Computed values

Within MACE-MPA-0 (machine-learned potential), Cu2CoSnSe4 (Fmm2) (-3% uniaxial strain along [001]) is found to have a mean atomic volume of 23 A^3/atom. Measurements on unstrained Cu2CoSnSe4 (I-42m) find a volume of 22.72 Å³/atom (diffraction).
Within rev-vdW-DF2, AlB5P6 (Amm2) (at 3 GPa) is found to have a mean atomic volume of 16 A^3/atom.
Within PBE+U, Bi2FeGaO6 (R3) is found to have a calculated bandgap energy of 2.0 eV.
Within DFT-PBEsol, NbPt2Se4Te2 (C2/m) is found to have a mean atomic volume of 23 A^3/atom.
Within MACE-MPA-0 (machine-learned potential), lanthanum yttrium oxide (P3m1) is found to have a ΔHf of -3.6 eV per atom.
Within DFT-PBEsol, ordered Zn0.5Cd0.5Ga2Se4 (C2) is found to have a ΔHf of -0.6 eV per atom.
Within DFT-PBE, Sn2GeSiO8 (Cmm2) is found to have a calculated Eg (direct) of 1.147 eV.
Ga6PAs5 (P3m1) was studied in GFN1-xTB (tight binding), where its arithmetic mean of the Voigt and Reuss shear moduli equals 26.54 GPa, its Young's modulus (Voigt–Reuss–Hill average) equals 69.05 GPa, its elastic stiffness constant C11 equals 97.92 GPa, its elastic stiffness constant C12 equals 44.75 GPa, its elastic stiffness constant C13 equals 34.34 GPa and its elastic stiffness constant C33 equals 97.64 GPa.
W3NbGeSi7 (Cm) was studied in PET-OMat-S (machine-learned potential), where its mean atomic volume equals 14 A^3/atom.
kesterite Cu2ZnSnSe4 (I-4) (-0.75% biaxial strain in the (001) plane) was studied in PBE+D3(BJ), where its strain energy Es equals 0.507 meV atom⁻¹ and its average in-plane normal stress (+ tensile, − compressive) equals -0.453 GPa.
Ta2Al3C4 (P63/mmc) (ε_biax = -1% in the (11-20) plane) was studied in DFT-r2SCAN, where its lattice constant a equals 3.263 Å, its c equals 21.28 Å, its density equals 8.239 g/cm^3, its average distance from each atom to its closest neighbor equals 2.039 Å, its smallest first-neighbour distance of tantalum equals 2.194 Å and its longest Ta–X distance (X = first-shell neighbor) equals 2.446 Å.
Within HSE06@PBE, Al3PAs2 (I-4m2) (+1.2% uniaxial strain along [001]) is found to have a calculated Eg (direct) of 2.556 eV.
Within r2SCAN+rVV10, PbS (P63mc) (remark: without LO-TO splitting) is found to have an ω_max(Γ) of 248 1/cm. As measured, PbS (Fm-3m) has a highest zone-centre phonon of 65 cm⁻¹ (at 300 K).
Within DFT-PBEsol, a two-dimensional structure of WSeTe (in-plane strain: +0.5%, biaxial) (remark: doubtful) is found to have an electron affinity χ of 3.9 eV.
Within DFT-r2SCAN, V5Mn5Si6 (P31m) (remark: not the ground state; doubtful) is found to have a density of electronic states g(E) within roughly 0.4 eV on either side of the Fermi level of 0.651 states/eV per atom, a spin polarisation of the electronic states near the Fermi level of 8.18 % and a highest spin moment of any atom of 3.105 Bohr magnetons.
cubic perovskite calcium hafnate (at p = 8 GPa) was studied in rVV10 (remark: doubtful), where its hole effective mass mh* harmonically averaged over directions equals 1.221 m_0.
Within DFT-PBEsol, ordered Sn0.375Ge0.625 (P3m1) (ε_biax = +1% in the (0001) plane) is found to have a lattice constant a of 4.283 Å, a c of 13.86 Å, a density of 5.427 g/cm^3, an average distance from each atom to its closest neighbor of 2.555 Å, a smallest first-neighbour distance of germanium of 2.462 Å and a longest Ge–X distance (X = first-shell neighbor) of 2.636 Å.
Within SevenNet-l3i5 (machine-learned potential), NaAgO4 (P2/m) is found to have a ΔHf of -0.4 eV per atom.
Ba3SrTa2O9 (P-3m1) was studied in r2SCAN+rVV10, where its hole effective mass mh* harmonically averaged over directions equals 1.562 m_0.
Within PET-OMat-S (machine-learned potential), InY2AlN4 (P3m1) is found to have an elastic stiffness constant C44 of 30.80 GPa.
Within DFT-PBEsol, ordered InGa0.5Al0.5S3 (R3) is found to have a calculated Eg (direct) of 1.060 eV.
Within DFT-PBE, Sr2TiPbO6 (P4/mmm) is found to have a ΔHf of -2.3 eV per atom.
ordered Mg0.5Cd0.5Te (P3m1) (ε_biax = +0.75% in the (0001) plane) was studied in WC, where its electron effective mass equals 0.11 m_0.
Sc3Si2N3O4 (I-4m2) was studied in SevenNet-0 (machine-learned potential), where its ΔHf equals -2.1 eV per atom.
A two-dimensional structure of ordered MoS0.5Se1.5 (+4% uniaxial strain along the shortest lattice vector, other dimensions fixed) was studied in GFN1-xTB (tight binding), where its strain energy Es equals 11.61 meV atom⁻¹ and its 2D uniaxial stress σ (positive in tension) equals 2.755 N/m.
delafossite AgTaN2 (R-3m) was studied in mBJ, where its hole effective mass mh* harmonically averaged over directions equals 0.427 m_0.
CuSnO2 (P4mm) was studied in optB88-vdW (remark: doubtful: it relaxed to a cell whose proportions differ from the given one's by over 8%), where its bulk modulus equals 44 GPa.
Within DFT-PBE, CoFe (Cmmm) is found to have a density of electronic states g(E) within roughly 0.2 eV on either side of the Fermi level of 1.085 states/eV per atom, a spin polarisation of the electronic states near the Fermi level of -54.32 % and a highest spin moment of any atom of 2.521 Bohr magnetons. Experimentally, Fe0.5Co0.5 (alloy) has an ordered moment of 2.9 μB (for Fe, neutron diffraction).
Within DFT-PBEsol, ScPbSe2I (I-4m2) is found to have an electron effective mass of 0.24 m_0.
Within PW91, a two-dimensional structure of TiZrPTe2 (uniaxial ΔL/L0 = +1.2% along the in-plane direction orthogonal to a shortest lattice vector) is found to have a density of electronic states g(E) within roughly 0.2 eV on either side of the Fermi level of 0.437 states/eV per atom.
Zr3MoN4 (Cmmm) was studied in DFT-r2SCAN, where its density of electronic states g(E) within roughly 0.2 eV on either side of the Fermi level equals 0.282 states/eV per atom.
PtAg2Cu3 (Cm) was studied in EAM (force field), where its bulk modulus equals 132 GPa.